First-principles data

When Ca<sub>2</sub>CN<sub>2</sub>BrI (space group Cm) is calculated with r²SCAN, the mean atomic volume is 24 Å³ per atom.
When SrSnO<sub>3</sub> (space group Pm-3m) (at 10 GPa) is calculated with rigid-ion Morse (force field), the mean atomic volume is 13 Å³ per atom. When SrSnO3 (Pnma) at ambient pressure is measured, the volume is 13.07 Å³/atom (diffraction).
We ran HSE on Ba<sub>4</sub>YLu<sub>3</sub>O<sub>10</sub> (space group C2) and found that its mean atomic volume is 18 Å³ per atom.
When Cu<sub>2</sub>NiO<sub>2</sub> (space group P-3m1) is calculated with HSE, the mean atomic volume is 10 Å³ per atom.
When SnGeSeTe (space group Pm) is calculated with DFT-LDA, the mean atomic volume is 27 Å³ per atom.
When CdZn4O5 (space group I4/mmm) is calculated with GGA-PBEsol, the mean atomic volume is 10 Å³ per atom.
We ran PET-OMat-S (machine-learned potential) on RuRhPt<sub>4</sub>Al<sub>6</sub> (space group I4/mmm) and found that its mean atomic volume is 14 Å³ per atom.
When SnSi5 (space group I-4m2) (+1.5% uniaxial strain along [001]) is calculated with r²SCAN, the mean atomic volume is 22 Å³ per atom.
We ran HSE12s on Ba2Br5 (space group Ibam) and found that its mean atomic volume is 33 Å³ per atom.
When BeO (space group P4<sub>2</sub>/mnm) (-2% uniaxial strain along [110]) is calculated with MN15, the mean atomic volume is 7 Å³ per atom. In the lab, unstrained BeO (P42/mnm) shows a volume of 6.97 Å³/atom (diffraction).
When LaAgTe (space group P4/nmm) is calculated with HSE, the mean atomic volume is 30 Å³ per atom.
When Y<sub>2</sub>Sc<sub>2</sub>As<sub>3</sub>S (space group Cmmm) is calculated with r²SCAN, the mean atomic volume is 22 Å³ per atom.
We ran r²SCAN on Ca<sub>2</sub>LaO<sub>3</sub> (space group P-3m1) and found that its mean atomic volume is 15 Å³ per atom.
We ran r²SCAN+rVV10 on Ta3Pt (space group Pm-3n) and found that its mean atomic volume is 17 Å³ per atom.
When NiSi2 (space group Fm-3m) (-1.5% biaxial strain in the (110) plane) is calculated with GFN1-xTB (tight binding), the mean atomic volume is 15 Å³ per atom. As measured, unstrained NiSi2 (Fm-3m) has a volume of 13.17 Å³/atom (diffraction).
We ran DFT-LDA on Y<sub>4</sub>ZrCu (space group P4/mmm) and found that its mean atomic volume is 25 Å³ per atom.
We ran r²SCAN+D4 on Cd<sub>2</sub>SeS (space group Cmmm) and found that its mean atomic volume is 28 Å³ per atom.
When SrMgAgSn<sub>2</sub> (space group I-4m2) (+3% uniaxial strain along [001]) is calculated with AM05, the mean atomic volume is 26 Å³ per atom.
We ran GGA-PBEsol on Zn<sub>3</sub>Sn<sub>2</sub>S<sub>3</sub>Se<sub>2</sub> (space group R3m) (at 2 GPa) and found that its mean atomic volume is 19 Å³ per atom.
We ran HISS on Y<sub>2</sub>BiO<sub>2</sub> (space group I4/mmm) and found that its mean atomic volume is 20 Å³ per atom.
We ran DFT-LDA on Sc<sub>2</sub>HfInC (space group P4/mmm) and found that its mean atomic volume is 18 Å³ per atom.
When SnGe<sub>5</sub>C<sub>2</sub> (space group R3m) (-0.75% biaxial strain in the (0001) plane) is calculated with PET-OMAD-S (machine-learned potential), the mean atomic volume is 18 Å³ per atom.
When wurtzite MgSe (space group P6<sub>3</sub>mc) is calculated with SCAN, the mean atomic volume is 26 Å³ per atom.
When Fe<sub>8</sub>B<sub>3</sub>C (space group P422) is calculated with MACE-MPA-0 (machine-learned potential), the mean atomic volume is 9 Å³ per atom.